Computed values

Crystal & Space group & Theory & Enthalpy of formation [eV/atom] & experiment \\
\hline
As$_2$MnPd$_3$ & #2 & r²SCAN & -0.34 & - \\
Cl$_6$RbTl$_2$Y & #146 & r2SCAN+rVV10 & -2.03 & - \\
PdF3 & Pnma & r²SCAN & -1.46 & PdF3 (R-3): formation enthalpy = -482 kJ/mol \\
BaIn$_4$Pd$_2$Pt & #166 & r²SCAN & -0.60 & - \\
MnFe5(PO4)6 & P1 & r2SCAN+U & -2.17 & - \\
Ag$_2$Ca$_6$Cu & #71 & r²SCAN & -0.10 & - \\
Br$_6$GePbTl$_2$ & #14 & r2SCAN+rVV10 & -0.86 & - \\
Ca$_2$Rh$_3$Sn$_5$ & #36 & r²SCAN & -0.62 & - \\
AgI$_4$V & #12 & r2SCAN+U+rVV10 & -0.47 & - \\
Ga$_3$GePt$_2$Sc$_2$ & #8 & r²SCAN & -0.92 & - \\
CuPaSi & #194 & r²SCAN & -0.47 & - \\
MnPd5Pt6 & Immm & r²SCAN & -0.18 & - \\